Calculated properties

[EAM (force field)] monoclinic ZrPd₄Pt₄ (Cm, #8): bulk modulus K = 210 GPa
[GGA-PBEsol] Mo2B (P-31m): bulk modulus K = 271 GPa [experiment: Mo2B (I4/mcm): bulk modulus = 310 GPa (powder, XRD in a diamond anvil cell to 40 GPa)]
[SevenNet-0 (machine-learned potential)] trigonal PdInNiSn₂ (P3m1, #156): bulk modulus K = 87 GPa
[GGA-PBEsol] monoclinic Ba₂Ag₅BiS₆ (C2/m, #12): bulk modulus K = 61 GPa
[GGA-PBEsol] rhombohedral Rb₂BaSrI₆ (R3, #146): bulk modulus K = 13 GPa
[GGA-PBEsol] SrCaNCl (R3m): bulk modulus K = 58 GPa
[PET-OMat-S (machine-learned potential)] tetragonal LaTaGe (P4/nmm, #129): bulk modulus K = 52 GPa
[GGA-PBEsol] monoclinic Ca₂N₂F (C2/c, #15): bulk modulus K = 72 GPa
[GFN1-xTB (tight binding)] trigonal SnGe₃Si₈ (P3m1, #156): bulk modulus K = 76 GPa
[GGA-PBEsol] tetragonal TaOsRh₂ (P4/mmm, #123) (remark: doubtful: differences from other cells or methods may come from unequal k-meshes, smearings or other settings): bulk modulus K = 316 GPa
[GGA-PBEsol] trigonal Ni₂CuAl₃ (P3̄m1, #164): bulk modulus K = 161 GPa
[HSE] tetragonal KNaMg₂As₂ (P4mm, #99): bulk modulus K = 30 GPa